Calculated properties

[DFT (PBEsol)] C2NbSi [P63mc]: atomic volume = 12.2 Å³ per atom
[GLLB-SC] CuPt-ordered In0.5Ga0.5P, +3% biaxial strain in the (0001) plane, other dimensions held: hole eff. mass (directional harmonic avg.) = 0.276 m₀
[HSE06+D3(BJ)] Al2GaO6Sc [Cm]: calculated smallest direct gap = 5.861 eV
[DFT (r2SCAN)] F4GaTl [I-4m2]: effective mass of electrons = 0.56 m₀
[vdW-DF] AlLi2SbZn2 [R3m]: average DOS within approximately ±0.2 eV of the Fermi level = 0.250 states/eV per atom
[PET-OMAD-S (machine-learned potential)] hawleyite (CdS): atomic volume = 24.7 Å³ per atom [expt.: volume = 24.81 Å³/atom (diffraction)]
[DFT (PBEsol)] Ba2TiSnO6 [P4/mmm], +1% uniaxial strain along [100]: length of lattice vector c = 4.062 angstrom, crystallographic density D_x = 6.631 g/cc, average nearest-neighbor distance = 2.171 angstrom, d_min(Ba–first shell) = 2.860 angstrom, maximum first-shell bond length around barium = 2.895 angstrom, average transverse strain = -0.229 %
[AM05] B2 FeRh: atomic volume = 13.0 Å³ per atom [expt.: volume = 13.41 Å³/atom (diffraction)]
[MACE-MPA-0 (machine-learned potential)] ordered Ba0.5Sr0.5ZrO3 [Cmcm], -1.6% biaxial strain in the (001) plane: atomic volume = 14.6 Å³ per atom
[DFT (PBEsol)] δ-TaN [Fm-3m]: bulk modulus K = 359 GPa [expt.: TaN (phase not stated): bulk modulus = 288 GPa]
[revPBE] O2Ti [Fd-3m], at 1.5 GPa: calculated VBM–CBM gap = 3.19 eV [expt.: O2Ti (phase not stated) at ambient pressure: band gap = 3.05 eV (above 800 K)]
[DFT (PBE)] HfO4Si [F-43m], +2% biaxial strain in the (001) plane (remark: without LO-TO splitting): highest phonon wavenumber at q = 0 (without LO–TO splitting) = 1041 1/cm [expt.: unstrained HfO4Si (I41/amd): highest zone-centre phonon = 1022 cm⁻¹ (powder, Raman spectroscopy)]
[DFT (PBEsol)] GeO4Zn3 [Cm], at 8 GPa: atomic volume = 11.8 Å³ per atom
[HSEsol] AlGaO3 [R3c]: calculated VBM–CBM gap = 5.69 eV [expt.: AlGaO3 (alloy, R-3c): band gap = 6.45 eV (film, XPS energy-loss onset)]
[DFT (PBE)] TiCr4Re24 [I-43m]: net spin moment = 0.32 μB per atom
[DFT (PBE)] ordered Hf0.5Zr0.5NbN2 [Pmmm]: enthalpy of formation = -1.36 eV atom⁻¹
[PBE+D3(BJ)] HfS3SeW [P3m1]: average DOS within approximately ±0.2 eV of the Fermi level = 0.148 states/eV per atom
[DFT (LDA)] Al3BiO6 [Cm] (remark: doubtful: it includes the strain energy of another functional's geometry): enthalpy of formation = -2.74 eV atom⁻¹
[B3LYP+D3(BJ)] GeMg2O6W [R3]: calculated smallest direct gap = 3.315 eV
[DFT (PBE)] AsGaInN [R3m], +2.4% biaxial strain in the (0001) plane: out-of-plane strain normal to (0001) = -1.754 %
[DFT (PBEsol)] CsN2 [I4/mmm] (remark: without LO-TO splitting): highest phonon wavenumber at q = 0 (without LO–TO splitting) = 1978 1/cm
[DFT (LDA)] AsGaNi [F-43m]: average DOS within approximately ±0.2 eV of the Fermi level = 0.319 states/eV per atom, average Fermi velocity = 7.166 10⁵ m/s, Voigt–Reuss–Hill shear modulus = 36.54 GPa, Young's modulus (Voigt–Reuss–Hill average) = 100.4 GPa, single-crystal elastic constant C11 = 173.2 GPa, single-crystal elastic constant C12 = 112.8 GPa
[EAM (force field)] AgCuMg [Imma]: lowest ω_opt(Γ) (< 0 if imaginary) = -34.47 1/cm
[B3LYP] ordered Ga0.5Al0.5Sb [P3m1], -1% biaxial strain in the (11-20) plane: calculated VBM–CBM gap = 1.19 eV